First-principles data

At the GGA-PBEsol level, Mo3C2 in C2/m, monoclinic shows a formation energy of -0.12 eV per atom. In experiments on Mo3C2 (phase not stated), the formation enthalpy is -64 kJ/mol, or -0.133 eV/atom.
According to HSE, TiHfAu in P4/nmm, tetragonal has an average volume per atom of 18.9 Å³ per atom.
According to GGA-PBEsol, K3Zn2F7 in I4/mmm, tetragonal ((100)-plane biaxial strain: +0.8%) has an average volume per atom of 14.6 Å³ per atom. Experimentally, unstrained K3Zn2F7 (I4/mmm) has a volume of 14.54 Å³/atom (diffraction).
At the PET-MAD-S 1.6+D3(BJ) (machine-learned potential) level, YNiSb in F-43m (-1.2% biaxial strain in the (001) plane) (remark: doubtful) shows a directionally averaged lattice thermal conductivity κL at 300 K of 8.634 W/(m K), a κL perpendicular to c at 300 K of 8.862 W/(m K), a lattice thermal conductivity in the c direction at 300 K of 8.178 W/(m K) and an isotropic average of the lattice thermal conductivity tensor at 300 K in the absence of isotopic disorder of 8.843 W/(m K). Experimentally, unstrained YNiSb (F-43m) has a thermal conductivity of 2.3 W/(m K) (300 K, lattice part).
According to WC, MgPO3 in R-3, rhombohedral has a calculated minimum direct band gap of 2.943 eV.
At the PET-OMat-S (machine-learned potential) level, WC-type NbN in P-6m2 (-2% biaxial strain in the (10-10) plane) shows an E(ε) − E(0) of 20.93 meV atom⁻¹ and a mean biaxial stress (tension positive) of -15.53 GPa.
At the HSE06+BSE level, Sr3CaO4 in Pm-3m, cubic shows a refractive index at λ = 589 nm from the Bethe–Salpeter equation of 1.980.
According to PET-OMat-S (machine-learned potential), NbNi2Si2 in I4/mmm (remark: without LO-TO splitting) has an ω_max(Γ) of 535 1/cm.
According to HSE06+D3(BJ), sulfur dioxide in P212121, orthorhombic (pressurized to 8 GPa) has an average volume per atom of 12.6 Å³ per atom. Experiment gives SO2 (Aea2) at ambient pressure a volume of 18.45 Å³/atom (143 K, diffraction).
According to HSE, Cd2MgS2Te in Imm2, orthorhombic (remark: without LO-TO splitting) has an ω_max(Γ) of 338 1/cm.
At the HSE level, BaAg4Sb2 in R-3m shows a calculated VBM–CBM gap of 0.00 eV.
According to AM05, Al3GaC2O2 in Fmm2 has a max. Γ phonon freq. (computed cell) of 805.8 1/cm and a ΔE_mix vs. P-4m2 Al2CO and P-4m2 Ga2CO of -12.58 meV atom⁻¹.
At the r2SCAN+D3(BJ) level, LuAl2GaN4 in Pmm2, orthorhombic shows a calculated minimum direct band gap of 3.096 eV.
According to r²SCAN, CrB-type nickel monoboride (+1.5% shear, axes [010] and [100]) has an electronic density of states near the Fermi level (within about 0.2 eV) of 0.269 states/eV per atom, a mean carrier speed at the Fermi energy of 4.814 10⁵ m/s, an E(ε) − E(0) of 0.762 meV atom⁻¹ and a τ_shear of 2.061 GPa.
According to PET-OMat-S (machine-learned potential), LaIr5Al2 in I4/mmm (remark: without LO-TO splitting) has an ω_max(Γ) of 354 1/cm.
At the r2SCAN+SOC level, NbV2C in Cmcm, orthorhombic shows an average volume per atom of 11.8 Å³ per atom.